B2NP in P-6m2
functional: DFT-LDA
cell volume per atom: 11.8 Å^3/atom

LaThRu6B4 in P6/mmm, -2% (10-10) biaxial strain
functional: GGA-PBEsol
cell volume per atom: 13.0 Å^3/atom

FeO in Fm-3m, +1% biaxial strain in the (001) plane
functional: GGA-PBEsol
cell volume per atom: 9.7 Å^3/atom
experiment: unstrained FeO (Fm-3m): volume 10.12 Å³/atom (298 K, diffraction)

Zn2SSe in P3m1, +2% biaxial strain in the (0001) plane
functional: r2SCAN meta-GGA
cell volume per atom: 21.6 Å^3/atom

ordered PtNiGe0.5Si1.5 in Pm, +3.6% strain applied along the [001] axis
functional: GGA-PBE
cell volume per atom: 14.3 Å^3/atom

B2NAs in P-6m2
functional: rev-vdW-DF2
cell volume per atom: 13.4 Å^3/atom

PbSnHf2O6 in P4/mmm
functional: DFT-LDA
cell volume per atom: 13.5 Å^3/atom

TaSi2CGe2 in P3m1
functional: SevenNet-0 (machine-learned potential)
cell volume per atom: 15.5 Å^3/atom